formula & space group & system & method & remark & result & lab value \\
\hline
V2Co & I4/mcm, No. 140 & - & PET-OMat-S (machine-learned potential) & - & min. optical phonon freq. at Γ (imag. as negative) 159.3 1/cm & - \\
Ba3TaNbO8 & R3m, No. 160 & - & GGA-PBEsol & - & ΔE_f -2.99 eV/atom & - \\
BaCdCO3F2 & P6_3/m, No. 176 & - & r²SCAN+D4 & - & volume 13.3 A^3/atom & - \\
NiWF6 & R-3 & - & r²SCAN+rVV10 & - & ΔE_f -2.49 eV/atom & - \\
Ti2Co3Cu & R-3m, No. 166 & - & r²SCAN & doubtful: the cells may be in different spin or electronic states, so their differences needn't come from the stated change & D(E) averaged from about 0.2 eV below to about 0.2 eV above E_F 0.931 states/eV per atom & - \\
In3Ga2P3As2 & Imm2, No. 44 & - & PBEsol+D3(BJ) & - & volume 24.1 A^3/atom & - \\
Mg2LaZn2 & I4/mmm & - & r²SCAN+SOC & - & D(E) averaged from about 0.2 eV below to about 0.2 eV above E_F 0.778 states/eV per atom & - \\
hexagonal GaTe & P63/mmc & +1.2% uniaxial strain along [1-100] & rVV10 & - & volume 31.9 A^3/atom & unstrained GaTe (C2/m): volume = 29.94 Å³/atom (diffraction) \\
MoSi2-type Ti2Pd & - & - & GGA-PBEsol & - & bulk modulus 156 GPa & - \\
V5Ru & Cmmm, No. 65 & - & GGA-PBEsol & without LO-TO splitting & highest-frequency Γ mode without LO–TO splitting 308 1/cm & - \\
GeSi3 & P3m1 & at 4 GPa & PET-MAD-S 1.6 (machine-learned potential) & - & volume 19.9 A^3/atom & - \\
AsRhF6 & R-3, No. 148 & - & HISS & - & theoretical energy band gap 4.29 eV & - \\
Ru3Ga & Fm-3m, No. 225 & - & HSE12s & - & min. optical phonon freq. at Γ (imag. as negative) 139.4 1/cm & - \\
kotulskite (palladium monotelluride) & - & uniaxial [1-100] strain of -1.2% & HSE & - & D(E) averaged from about 0.2 eV below to about 0.2 eV above E_F 0.388 states/eV per atom; ⟨v_F⟩ 6.806 10⁵ m/s; ΔE vs. the undeformed cell 0.224 meV per atom; uniaxial stress (tension positive) -0.423 GPa & - \\
Au3In & Pmmn & -3% uniaxial strain along [001] & GGA-PBEsol & doubtful & ΔE vs. the undeformed cell 3.941 meV per atom & - \\
MoV3C4 & Pmm2, No. 25 & - & r²SCAN+rVV10 & doubtful: it includes the strain energy of another functional's geometry & ΔE_f 0.09 eV/atom & - \\
Mg2CdSc6Ga3 & Cmmm & - & r²SCAN+SOC & - & theoretical energy band gap 0.00 eV & - \\
Pt3Zn & I4/mmm, No. 139 & - & GGA-PBEsol & - & ΔE_f -0.26 eV/atom & - \\
NiC2N2S2 & P-1 & - & LDA+U & - & max. atomic spin moment m_s 1.604 μB & NiC2N2S2 (C2/m): ordered moment = 1.75 μB (for Ni, at 1.5 K, by neutron diffraction, on a powder) \\
AgHSe & Aem2 & +3% biaxial strain in the (100) plane & rVV10 & - & ΔE vs. the undeformed cell 2.180 meV per atom; mean in-plane normal stress in the tension-positive convention 0.503 GPa & - \\
IrAg7 & Fm-3m, No. 225 & - & HSE & - & volume 17.0 A^3/atom & - \\
MgCdO2 & I-42d & - & GGA-PBEsol & - & average electron effective mass 0.23 m_e & - \\
Tl2BaPtO4 & I-4m2, No. 119 & - & GGA-PBEsol & - & D(E) averaged from about 0.2 eV below to about 0.2 eV above E_F 1.183 states/eV per atom & - \\
MoAu3 & R-3m, No. 166 & - & GGA-PBEsol & - & min. optical phonon freq. at Γ (imag. as negative) 42.15 1/cm & - \\